Simulation summary

formula, space group, case, experiment, method, remark, result
rock-salt SnSe, "Fm-3m, no. 225", "substitutional Cr impurity at the Sn site, substitution level 1/16", -, r²SCAN, -, total spin magnetic moment of the cell 4 Bohr magnetons; maximum local spin moment 3.989 Bohr magnetons
calcium lead telluride CaPb2Te3, "P-3m1, no. 164", -, -, HISS, -, "theoretical direct gap E_g,dir 1.783 eV"
cesium yttrium fluoride CsY2F7, "Cmmm, no. 65", "neutral F vacancy defect (site 1 of 3), 40 atoms per supercell", -, r²SCANh, -, theoretical largest spacing between adjacent energy levels near the Fermi level 6.028 eV; theoretical E_gap (HOMO-LUMO) 1.653 eV; total spin magnetic moment of the cell 1 Bohr magnetons; maximum local spin moment 0.055 Bohr magnetons
NiAu2 intermetallic, "I4/mmm, no. 139", "(110) slab, 10.0 Å thick film", -, r²SCAN, -, theoretical band-gap energy 0.0 eV
Ca2HfIr3 intermetallic, "P63/mmc, no. 194", "(10-10) slab, 14.7 Å thick film", -, vdW-DF-C09, -, E_vac − E_F 2.6 eV
scandium titanium silicide ScTiSi, "P4/nmm, no. 129", -, -, optPBE-vdW, -, elastic modulus C33 212.8 GPa; elastic modulus C44 60.87 GPa; ν (Hill average) 0.280
Cd3HgSe3S, "Amm2, no. 38", -, -, Stillinger-Weber (force field), -, V/N 27 Å³ per atom
CaNbRh2, -, "(110) film, about 9 Å thick (on the ordered crystal's own axes), with Li for the outermost Ca", -, GGA-PBEsol, -, mean density of states in a window of roughly ±0.2 eV centred on E_F 0.979 states/eV per atom
gallium nitride GaN, -, -, volume = 11.52 Å³/atom (diffraction), PET-MAD-S 1.6 (machine-learned potential), -, V/N 11 Å³ per atom
W5Mo7, P2/m, "neutral W-on-Mo antisite (site 4 of 4), 24-atom cell, Mo-rich", -, GGA-PBEsol, -, E_form 0.0 eV
Hf4MoPd intermetallic, "P4/mmm, no. 123", "(110) slab, 9.4 Å thick film", -, GGA-PBEsol, -, γ_surf 2.0 J/m2
barium silver antimonide BaAg2Sb2, "Cmme, no. 67", "substitutional Sr impurity at the Ba site, substitution level 1/6", -, WC, -, mean density of states in a window of roughly ±0.4 eV centred on E_F 0.312 states/eV per atom
KAgReBr5Cl, "P1, no. 1", -, -, GGA-PBEsol, -, V/N 31 Å³ per atom
cobalt iridium germanide Co7IrGe8, "R3, no. 146", -, -, HSE, -, theoretical band-gap energy 0.0 eV
titanium palladium nickel germanide TiPd4Ni3Ge4, "P-42m, no. 111", -, -, HSE, -, mean density of states in a window of roughly ±0.4 eV centred on E_F 0.376 states/eV per atom; spin polarization around the Fermi energy -2.84 %; maximum local spin moment 1.054 Bohr magnetons
FeCoPd4 intermetallic, "P4/mmm, no. 123", "(110) slab, 7.6 Å thick film", -, r²SCAN, -, mean density of states in a window of roughly ±0.2 eV centred on E_F 0.780 states/eV per atom; spin polarization around the Fermi energy -67.74 %; maximum local spin moment 3.425 Bohr magnetons
TaNb4Se2S2, "C2/m, no. 12", -, -, WC, -, mean density of states in a window of roughly ±0.4 eV centred on E_F 0.527 states/eV per atom
Mg3ZnGa2P2N8, "P1, no. 1", -, -, r²SCAN+D3(BJ)-ATM, -, average electron effective mass 0.32 m0
TiIr3 intermetallic, "P63/mmc, no. 194", -, -, HISS, -, mean density of states in a window of roughly ±0.2 eV centred on E_F 0.551 states/eV per atom
WCoPt2 intermetallic, "I4/mmm, no. 139", -, -, LDA, -, mean density of states in a window of roughly ±0.2 eV centred on E_F 1.193 states/eV per atom; average Fermi velocity 2.465 10⁵ m/s; spin polarization around the Fermi energy -33.62 %; maximum local spin moment 0.481 Bohr magnetons
cesium copper nickel arsenide Cs2CuNiAs2, "P1, no. 1", -, -, r²SCAN, -, theoretical band-gap energy 0.0 eV
Y6P5As, "C2/m, no. 12", "neutral P vacancy defect (site 1 of 3), 36 atoms per supercell", -, HSE, -, mean density of states in a window of roughly ±0.4 eV centred on E_F 0.139 states/eV per atom
Cu3PS4, "P-43m, no. 215", "neutral S antisite on the P site, 32 atoms per supercell", -, GGA-PBEsol, -, mean density of states in a window of roughly ±0.4 eV centred on E_F 0.362 states/eV per atom
Ba2Ag intermetallic, "I4/mmm, no. 139", -, -, r²SCAN, -, V/N 44 Å³ per atom
Cu6InGa, P-6m2, "neutral In-on-Cu antisite (site 2 of 2), 24-atom cell, from the pure elements", -, GGA-PBEsol, -, E_form 0.8 eV
silver copper iodide Ag3CuI4, "I-42m, no. 121", -, -, vdW-DF2, -, theoretical largest spacing between adjacent energy levels near the Fermi level 0.801 eV; theoretical E_gap (HOMO-LUMO) 0.801 eV
tantalum tin platinum sulfide TaSnPtS6, "P1, no. 1", "substitutional vanadium impurity at the Ta site, substitution level 1/4", -, r²SCAN, "doubtful: the cells may differ in a second way, such as a distortion that only some of them made, so their differences needn't come from the stated change", mean density of states in a window of roughly ±0.4 eV centred on E_F 0.187 states/eV per atom
Mg3Au4Zn intermetallic, "P4/mmm, no. 123", -, -, GGA-PBEsol, without LO-TO splitting, top zone-centre optical mode 277 cm^-1
V3S4, P63/m, "Sn substituting for V, 1 in 12", -, r²SCAN, -, unit cell dimension c 3.313 Å; average distance from the dopant site to its 8 nearest neighbors 2.750 Å; lattice volume change on a per-atom basis 6.334 %
europium rhodium silicide EuRhSi3, "I4mm, no. 107", "(100) slab, 8.3 Å thick film", -, r²SCAN, doubtful: it includes the strain energy of another functional's geometry, γ_surf 1.2 J/m2
ZrSn2S2Se4, "C2/m, no. 12", "two-dimensional (2D) nanosheet, 1L nanosheet", -, HSE06+D3, -, energy of cleavage 0.2 J/m2
IrCo intermetallic, "P-3m1, no. 164", "(10-10) slab, 4.6 Å thick film", -, HISS, -, mean density of states in a window of roughly ±0.2 eV centred on E_F 0.362 states/eV per atom; spin polarization around the Fermi energy 19.35 %; maximum local spin moment 2.257 Bohr magnetons